Calculated properties

NbCo2Te3 (space group P21/m), neutral native Co interstitial, 24-atom cell by r²SCAN+rVV10 → maximum change in position of a host atom 0.107 Å
BaCu2S2 (space group Pnma) by DFT-r2SCAN → unit cell dimension a 9.240 Å, b 4.027 Å, lattice constant c 10.35 Å [measured: a = 9.308, b = 4.061, c = 10.408 Å (diffraction, on the paper's own axes)]
YFe4Sn6 (space group I-42m), (001) facet, 14.1 Å film by DFT-r2SCAN → calculated bandgap energy 0.00 eV
Pd8Te (space group I4/mmm) by HISS → mean density of states in a window of roughly ±0.2 eV centred on EF 0.529 states/eV per atom
BaAgCrTe3 (space group P21/m) by WC → largest on-site spin moment 3.361 μ_B
Ga3B5N4As4 (space group Cm), neutral Ga-on-As antisite (site 4 of 4), 32-atom cell by DFT-r2SCAN (remark: doubtful: the result may have an error that comes from the set-up or the analysis) → avg. 1NN radial relaxation around the defect (+ outward, − inward) 0.216 Å
CaAg2In (space group P63/mmc), (10-10) facet, 8.2 Å film by WC → vacuum work function 3.03 eV
Sr2CaPt4Ga3 (space group P-4m2), neutral Sr vacancy defect, 30-atom cell, from the pure elements by DFT-PBEsol → energy of formation 2.87 eV